Calculated properties

| Compound | Space group | Case | Functional | Remark | Result | expt. |
|---|---|---|---|---|---|---|
| BaYAgTe3 | Cmcm, No. 63 | - | r2SCAN+rVV10 | - | crystal density 6.19 g cm⁻³; energy relative to the most stable decomposition products -32 meV per atom; energy of cohesion 4.37 eV/atom | - |
| BaIn2O4 | Pnma, No. 62 | - | r2SCAN+rVV10 | - | volume per atom 14.1 Å³/atom | BaIn2O4 (P21/c): volume 14.68 Å³/atom (diffraction) |
| Co3Ir5 | C2/c, No. 15 | - | r2SCAN | - | E_f 0.04 eV/atom | - |
| Co7Pd6 | R-3m, No. 166 | - | r2SCAN | - | volume per atom 12.9 Å³/atom | - |
| SrAu2GeS4 | I222 | - | HSE06, with r2SCAN's spin-orbit correction | - | theoretical photodiode band gap 1.43 eV | - |
| LiCa3Sb | Cmcm, No. 63 | - | r2SCAN | - | G-modulus 18 GPa; E-modulus 44 GPa | - |
| monoclinic zirconium(IV) oxide | P2_1/c, No. 14 | - | derived from AMSET without the carriers' screening of phonons (r2SCAN's bands fitted to HSE06's, with spin-orbit coupling), and from the phonons' Boltzmann equation (r2SCAN) | - | n-type zT_max at 900 K with κ_lat extrapolated from 300 K 0.098 | - |
| Ag3InGa2Se6 | I-4, No. 82 | - | G₀W₀@r2SCAN (with r2SCAN's spin-orbit coupling added) | - | theoretical G0W0+SOC direct band gap 1.24 eV; theoretical difference between the direct and fundamental band gaps (G0W0+SOC) 0.00 eV | - |
| Ba6HfO8 | Fm-3m, No. 225 | - | PBE0, of the electrons alone, at long wavelengths | - | Δn 0.000; optical index n 1.848 | - |
| LaPdZnSi2 | I-4m2, No. 119 | - | anisotropic Eliashberg theory in r2SCAN | - | superconducting transition temperature from anisotropic Eliashberg theory in r2SCAN, including any correction for spin-orbit coupling 0.0 K | - |
| beta-gallium monoselenide | P6_3/mmc, No. 194 | - | the study of doping limits (r2SCAN+rVV10, against HSE06's band edges) | - | p-type pinning energy relative to the VBM -0.80 eV | - |
| Sc4GeTe4 | C2/m, No. 12 | - | r2SCAN+rVV10 | - | r2SCAN BTE mean free path Λ50 at 50% thermal conductivity accumulation at 300 K 61.0 nm; Γ_4ph/Γ_total of heat-carrying phonons at 300 K (r2SCAN, BTE) 4.6 % | - |
| Ag2Cd | C2/c, No. 15 | spin-orbit: if heavy | r2SCAN | - | phonon-limited resistivity at 300 K along the most conductive direction (r2SCAN, with any spin-orbit correction) 3.61 μΩ-cm; ratio of worst-direction to best-direction resistivity in r2SCAN, after any SOC correction 1.28; r2SCAN Ziman electron-phonon resistivity at 77 K, SOC-corrected where applicable 0.88 μΩ-cm; d ln ρe-ph/dT at T = 300 K (r2SCAN, SOC-corrected where applicable) 0.343 % per K; Drude relaxation time at 300 K 17.2 fs; r2SCAN plasma frequency 8.25 eV | - |
| α-quartz-type FePO4 | P3121 | - | r2SCAN+U | without scattering by spins | κph,a (300 K, r2SCAN+U BTE) 1.36 W/m-K; lattice thermal conductivity along the b axis at 300 K (BTE, r2SCAN+U) 1.36 W/m-K; κL along c at 300 K (r2SCAN+U, phonon BTE) 2.31 W/m-K; phonon thermal conductivity κph in the direction where it is highest, from the Boltzmann equation with r2SCAN+U at 300 K 2.31 W/m-K; directionally averaged isotopically pure lattice thermal conductivity κ_lat at 300 K from the Boltzmann transport equation with r²SCAN+U 1.68 W/m-K | - |
| SrCaCu(PO4)2 | Cm | - | r2SCAN+U | - | volume per atom 13.6 Å³/atom | - |
| LiNb2O5 | P-1, No. 2 | - | r2SCANh | - | theoretical smallest direct gap 0.91 eV; theoretical band-gap energy (incl. SOC) 0.89 eV; crystal density 4.96 g cm⁻³; energy relative to the most stable decomposition products 61 meV per atom | - |
| Zn2NiSeO6 | R3, No. 146 | temperature: 300 | HSE06 | - | Γ_4ph/Γ_total of heat-carrying modes (300 K, BTE, HSE06) 14.2 %; MFP below which phonons contribute 50% of κ_lat at 300 K (HSE06, BTE) 34.7 nm | - |
| BaAl4 | I4/mmm, No. 139 | - | r2SCAN | - | volume per atom 23.6 Å³/atom | - |
| CuAl3P2Se2 | P-4m2, No. 115 | - | PBEsol, with HSE06's band energies | - | weighted hole mobility μ(m*_DOS/me)^(3/2) 87 cm² V⁻¹ s⁻¹; basal-plane hole mobility (tetragonal, trigonal or hexagonal crystal) 61 cm² V⁻¹ s⁻¹ | - |
| SnS2O6F2 | P2_1/c, No. 14 | - | r2SCAN+rVV10 | - | volume per atom 14.1 Å³/atom | volume 14.92 Å³/atom (diffraction) |
| (102)-oriented Ga4SnSb2Te surface | I-4, No. 82 | - | r2SCAN | - | surface energy 0.54 J m⁻² | - |
| BaTh3As4 | P6_3/mmc, No. 194 | - | r2SCAN | - | λ⟨ω²⟩ (r2SCAN) 57 meV²; logarithmic average phonon frequency ω_log in r2SCAN 12.6 meV; thermodynamic critical magnetic field at 0 K 0 mT | - |
| Sc3Ni2 | I4/mmm, No. 139 | - | r2SCAN | - | theoretical band-gap energy 0.00 eV | - |
| In3Al5O12 | Ia-3d, No. 230 | - | HSE06+D3, of the electrons alone, at long wavelengths | - | Δn 0.000; optical index n 1.865 | - |